Simulation summary

Q: What does HSE06 with spin-orbit coupling where it matters, at 300 K give for Sr3SnO4 (strontium tin oxide) (I-43m) (carriers: holes)?
A: The density-of-states mass of the holes in HSE06 is 0.73 mₑ.

Q: What does r2SCAN give for TeS (P3221)?
A: The electronic permittivity by r2SCAN is 10.32.

Task: estimate the Boltzmann equation in r2SCAN result for Ca3Hg3Sb4 (Cmc21) (remark: without scattering by electrons; metallic, and in good metals electrons carry most of the heat; the lattice part leaves out scattering by electrons, so may be too high).
Answer: ratio of the best direction's lattice thermal conductivity to the worst's at 300 K by the Boltzmann equation in r2SCAN 1.58, lattice thermal conductivity in its worst direction at 300 K by the Boltzmann equation in r2SCAN 0.25 W/(m K) and mean lattice thermal conductivity at 300 K by the Boltzmann equation in r2SCAN 0.31 W/(m K)

Task: estimate the r2SCAN result for Li6Hf2Zr5TiNi8In6Pb2 (R3m).
Answer: lattice thermal conductivity along a at 300 K by the Boltzmann equation in r2SCAN 6.33 W/(m K), lattice thermal conductivity along b at 300 K by the Boltzmann equation in r2SCAN 6.33 W/(m K), lattice thermal conductivity along c at 300 K by the Boltzmann equation in r2SCAN 3.50 W/(m K), free path beyond which half of the heat is carried at 300 K by the Boltzmann equation in r2SCAN 50.3 nm, mean lattice thermal conductivity with one isotope of each element at 300 K by the Boltzmann equation in r2SCAN 5.54 W/(m K) and share of the heat-carrying phonons' scattering that is by four-phonon collisions at 300 K by the Boltzmann equation in r2SCAN 3.8 %

Task: estimate the r2SCAN+U result for Li2NiPdO4 (lithium nickel palladium oxide) (P2/m).
Answer: net moment 0.00 μB per atom

Q: What does r2SCAN give for a (01-11)-oriented tungsten triboride surface (P-3m1)?
A: The work function is 5.09 eV.

Task: estimate the r2SCAN result for ordered Hf0.75Zr0.25N (Pm-3m).
Answer: energy of formation -1.89 eV per atom

Task: estimate the r2SCAN result for Ba2LaAuO4(O2) (Pmc21).
Answer: computed least direct gap 2.39 eV

Q: What does r2SCAN give for LiScMg2B8 (lithium scandium magnesium boride) (P6/mmm)?
A: The density is 2.72 g/cm³, the cohesive energy is 5.19 eV/atom and the states at Fermi level is 0.203 per eV per atom.

Q: What does self-consistent phonons (a learned potential corrected by r2SCAN, on DFT's structure as the potential relaxed it when warm) give for 2H-NaTaS2 (temperature: 300)?
A: The lowest static frequency in the superlattice at 300 K by SCPH in a potential corrected to r2SCAN is 28 cm⁻¹, the static frequency of the softest mode that doubles the cell at 300 K by SCPH in a potential corrected to r2SCAN is 28 cm⁻¹, the static frequency of the lowest optical mode at Γ at 300 K by SCPH in a potential corrected to r2SCAN is 42 cm⁻¹, the anharmonicity σ at 300 K by SCPH in a potential corrected to r2SCAN is 0.15, the volume at 300 K by SCPH in a potential corrected to r2SCAN is 17.87 Å³ per atom and the vibrational free energy at 300 K by SCPH in a potential corrected to r2SCAN is 7.7 meV per atom.

Task: estimate the r2SCAN result for Nb12Ge3Sb (Cmmm).
Answer: net moment 0.00 μB per atom

Q: What does anisotropic Eliashberg theory in r2SCAN give for Ti3C2N (Immm)?
A: The superconducting temperature by anisotropic Eliashberg theory in r2SCAN, with any correction for spin-orbit coupling is 0.6 K.

Task: estimate the Boltzmann equation in PET-MAD, on a structure that the potential relaxed and DFT didn't result for Mg2Ni3O8 (magnesium nickel oxide) (R-3m) (temperature: 300).
Answer: mean lattice thermal conductivity at 300 K by the Boltzmann equation in a learned potential 29.83 W/(m K), lattice thermal conductivity in its best direction at 300 K by the Boltzmann equation in a learned potential 38.94 W/(m K), lattice thermal conductivity in its worst direction at 300 K by the Boltzmann equation in a learned potential 11.62 W/(m K), ratio of the best direction's lattice thermal conductivity to the worst's at 300 K by the Boltzmann equation in a learned potential 3.35, mean lattice thermal conductivity with one isotope of each element at 300 K by the Boltzmann equation in a learned potential 31.05 W/(m K) and mean width of the phonons, as a share of their frequency, at 300 K by the Boltzmann equation in a learned potential 0.61 %

Q: What does phonons alone in r2SCAN, at 300 K give for HfNb5Mo6 intermetallic (P4/mmm)?
A: The mean free path of electrons at 300 K in r2SCAN is 6.1 nm.

Q: What does PBEsol give for MnBe3 intermetallic (Pm-3m)?
A: The computed band gap is 0.00 eV.

Q: What does a learned potential, harmonic, on a structure that the potential relaxed and DFT didn't give for Ta2VO6 (tantalum vanadium oxide) (P42/mnm)?
A: The lowest optical phonon at Γ (negative if imaginary) by a learned potential is 35 cm⁻¹, the highest phonon at Γ without the LO shift by a learned potential is 862 cm⁻¹, the lowest phonon among the waves that double the cell (negative if imaginary) by a learned potential is 26 cm⁻¹, the most imaginary phonon (negative, or 0 if there is none) by a learned potential is 0 cm⁻¹, the top of the phonon spectrum by a learned potential is 862 cm⁻¹ and the mean phonon frequency by a learned potential is 373 cm⁻¹.

Q: What does PBEsol give for Hf4CN3 (R-3m)?
A: The net moment is 0.00 μB per atom.

Task: estimate the the Bethe-Salpeter equation for an X-ray absorption spectrum (on r2SCAN's bands) result for sodium cuprate(III) (C2/m).
Answer: cross-section at the first peak of the O K edge by the Bethe-Salpeter equation 2.96 Mb

Q: What does r2SCAN+rVV10 give for Zn2InPS2 (Cmc21)?
A: The energy of formation is -0.72 eV per atom.

Q: What does r2SCAN give for MgHfB4 (magnesium hafnium boride) (P6/mmm)?
A: The density is 6.93 g/cm³, the energy above competing phases is 29 meV/atom, the cohesive energy is 6.07 eV/atom and the states at Fermi level is 0.11 per eV per atom.

Q: What does r2SCAN+U give for FeSbO2F2 (C2/c)?
A: The net moment is 0.00 μB per atom.

Task: estimate the HSE06 result for SrCaSn2O6 (R-3).
Answer: computed least direct gap 4.84 eV and energy above competing phases 24 meV/atom

Experimentally, AlSb (F-43m) has a volume of 28.86 Å³/atom (diffraction).
Q: What does r2SCAN+rVV10 give for AlSb (F-43m)?
A: The volume is 29.2 Å³ per atom.

Q: What does a fit to the RPA's screening (on r2SCAN's bands) give for GaAlO3 (gallium aluminum oxide) (R3c)?
A: The inverse range of the screening is 1.51 Å⁻¹.

Q: What does r2SCAN+U give for a (0001)-oriented nickel stannate surface (R-3)?
A: The ionization potential is 5.98 eV.

Q: What does r2SCAN+D4 give for a (102)-oriented ZrTe2S surface (P21/m)?
A: The surface energy is 0.22 J/m².

Q: What does HSEsol give for ordered ReGa0.5Al0.5Si (P4mm)?
A: The electronic permittivity is 16.22, the lowest optical vibration at Γ is 142 cm⁻¹ and the highest vibration at Γ, with the longitudinal shift is 507 cm⁻¹.

Task: estimate the revTPSS result for TcPdAs6 (technetium palladium arsenide) (Pn-3).
Answer: net moment 0.00 μB per atom

Task: estimate the r2SCAN result for V3ON (R-3).
Answer: net moment 0.01 μB per atom

Task: estimate the phonons alone in r2SCAN, at 300 K result for ZrBe2C2 (zirconium beryllium carbide) (P-3m1) (spin-orbit: if heavy).
Answer: phonon-limited resistivity at 300 K 24.34 μΩ cm and mean free path of electrons at 300 K in r2SCAN, with any correction for spin-orbit coupling 22.1 nm

In the lab, ZnSnAs2 (I-42d) shows a formation enthalpy of -58.6 kJ/mol.
Task: estimate the HSE06+D3 result for chalcopyrite zinc tin arsenide.
Answer: energy of formation -0.22 eV per atom

Q: What does r2SCAN give for ordered Zr0.5Ti0.5NbO3N (P-1)?
A: The bulk modulus is 226 GPa.